HSE06 hybrid DFT gives InGaSb2 (Pmc21) a calculated band gap of 0.41 eV. As measured, Ga0.5In0.5Sb (alloy, F-43m) has a band gap of 0.34 eV.
r2SCAN meta-GGA predicts that Fr2CuAgS4 (Amm2) has a calculated band gap of 1.00 eV.
r2SCANh gives cadmium mercury zinc sulfide (CdHg3Zn2S6) (#156) a calculated band gap of 1.18 eV.
optB88-vdW predicts that lanthanum tantalum arsenide (LaTaAs2) (#166) has a calculated band gap of 0.00 eV.
HSE06 hybrid DFT gives magnesium cyanamide (#12) a calculated band gap of 5.05 eV.
HSE06 hybrid DFT gives B4 N1 P1 Sb2 (#160) a calculated band gap of 0.00 eV.
HISS predicts that chalcopyrite cadmium germanium phosphide (#122) ((110)-plane biaxial strain: -2%) has a calculated band gap of 2.03 eV. Measurements on unstrained CdGeP2 (I-42d) find a band gap of 1.72 eV.
HSE06 hybrid DFT gives ordered BaS0.5Se0.5 (#166) a calculated band gap of 2.94 eV.
WC predicts that LT-TiPtGe (uniaxial [111] strain of +2%, laterally clamped) has a calculated band gap of 0.81 eV.
HSE06 hybrid DFT predicts that Cd3 Hg1 S3 Se1 (#160) has a calculated band gap of 1.48 eV.
PBE0 predicts that ceria (cerium dioxide) has a calculated band gap of 4.39 eV. Experiment gives it a band gap of 3.2 eV (approximate value).
r2SCAN+D3(BJ)-ATM gives epsilon1-copper germanide (#59) (-1% axial strain in the [001] direction) a calculated band gap of 0.00 eV.